1. cubic Ni<sub>3</sub>ZnGa<sub>3</sub> in Ia-3d, #230: DFT-r2SCAN ρ<sub>calc</sub> 8.25 g cm⁻³, energy above the lowest-energy combination of other phases -14 meV/atom, energy of cohesion 3.81 eV/atom, electronic density of states at the Fermi level N(E<sub>F</sub>) 0.33 per eV per atom [lab value: density 8.01 g/cm³ (Ga4Ni3 type, X-ray diffraction)]
2. CdSnP<sub>2</sub> chalcopyrite: HSE06+D3 calculated smallest direct gap 1.38 eV, calculated SOC-corrected band gap 1.37 eV, ρ<sub>calc</sub> 4.97 g cm⁻³, energy above the lowest-energy combination of other phases -31 meV/atom [lab value: band gap 1.17 eV, band gap 1.16 eV (chalcopyrite), density 4.86 g/cm³ (chalcopyrite, from lattice constants)]
3. hexagonal ZnS in P6<sub>2</sub>22, #180, H in an interstitial position (H<sub>i</sub>): r2SCAN+rVV10, against HSE06's band edges donor transition level below the conduction band minimum 0.73 eV, defect acceptor level above the valence band edge 2.07 eV, deepest defect level measured from the nearest band edge 0.73 eV
4. Bi2O2Te in I4/mmm, (112) surface: DFT-r2SCAN surface energy per unit area 0.38 J/m²
5. orthorhombic TaVW in Imma, #74, (121) surface plane: DFT-r2SCAN work function 4.24 eV
6. orthorhombic U<sub>2</sub>Ru<sub>5</sub>In in Pbam, #55: DFT-r2SCAN incompressibility 214 GPa
7. hexagonal Ti<sub>4</sub>SiN<sub>2</sub> in P6<sub>3</sub>/mmc, #194, (20-23) surface plane: DFT-r2SCAN work function 3.53 eV
8. tetragonal BaNi<sub>2</sub>As<sub>2</sub> in I4/mmm, #139, (103) surface plane, without spin polarization: DFT-r2SCAN surface energy per unit area 0.59 J/m²
9. monoclinic Li<sub>3</sub>Cr<sub>2</sub>VO<sub>6</sub> in C2/m, #12: DFT-r2SCAN largest site-resolved magnetic moment 2.37 Bohr magnetons, saturation magnetic polarisation J<sub>s</sub> 0.00 T, energy by which FM order is favored over the best competing order -74 meV per magnetic atom
10. MoSi in P4/nmm, (103) surface: DFT-PBEsol work function 4.52 eV
11. BaCa3Zr4O12 in P4/mmm: DFT-r2SCAN ΔE<sub>f</sub> -3.45 eV/atom
12. orthorhombic Fe<sub>3</sub>Al<sub>2</sub>Si<sub>4</sub> in Cmcm, #63, (113) surface plane, without spin polarization: DFT-r2SCAN surface energy per unit area 1.92 J/m²
13. Pr2NdSi2(111) slab in No. 127: DFT-r2SCAN work function 3.49 eV
14. monoclinic PbGeS<sub>3</sub> in P2<sub>1</sub>/c, #14: r2SCAN+rVV10 ρ<sub>calc</sub> 5.02 g cm⁻³, energy above the lowest-energy combination of other phases -14 meV/atom, energy of cohesion 3.82 eV/atom [lab value: density 5.05 g/cm³ (monoclinic)]
15. cubic RbB<sub>6</sub> in Pm-3m, #221, (111) surface plane: DFT-r2SCAN work function 3.72 eV
16. Ba7Ta16VO48 in P-31m: r2SCANh (remark: the magnetic order is undecided) total magnetic moment per atom 0.04 μB per atom
17. rhombohedral Mn<sub>3</sub>Co<sub>3</sub>Ga<sub>2</sub> in R3m, #160: DFT-r2SCAN v<sub>F</sub> (rms) 3.87 10⁵ m/s, a-axis plasma energy ħω_p 3.43 eV, ω<sub>p</sub>,b 3.43 eV, plasma frequency ω<sub>p</sub> along c 2.07 eV
18. tetragonal Zn<sub>16</sub>SnSi<sub>7</sub>O<sub>32</sub> in I-4, #82: r2SCANh total magnetic moment per atom 0.00 μB per atom
19. tetragonal CuAlSnS<sub>4</sub> in P4<sub>1</sub>22, #91: DFT-r2SCAN atomic volume 18.9 Å3/atom
20. tetragonal CaCo<sub>2</sub>B<sub>2</sub> in I4/mmm, #139: DFT-r2SCAN incompressibility 112 GPa
21. Co7PtSi16 in Fm-3m, (331) surface, no spin: DFT-r2SCAN surface energy per unit area 1.78 J/m²
22. Fe5GaAl4 in Pmmm: DFT-r2SCAN total magnetic moment per atom 0.00 μB per atom
23. orthorhombic Sr<sub>2</sub>Si: the Wannier-Mott model (on r2SCAN's masses and permittivity) (remark: by the Wannier-Mott model) calculated exciton binding energy E<sub>b</sub> accounted for in the optical band gap 0.01 eV
24. triclinic Sr<sub>3</sub>Ga<sub>3</sub>N<sub>5</sub> in P-1, #2: DFT-r2SCAN atomic volume 15.3 Å3/atom